Benchmark for Ca3Au (Pnma)

### Volume
| source | value | notes |
|---|---|---|
| r2SCAN | 32.94 Å³/atom | calculated |
| PBE | 32.62 Å³/atom | calculated |
| SevenNet-l3i5 (machine-learned potential) | 32.86 Å³/atom | calculated |
| PBEsol | 31.53 Å³/atom | calculated |
| r²SCAN+rVV10 | 32.41 Å³/atom | calculated |
| PET-OMat-S (machine-learned potential) | 33 Å³/atom | calculated |
| MACE-MPA-0 (machine-learned potential) | 32.96 Å³/atom | calculated |
| expt. | 33.03 Å³/atom | diffraction |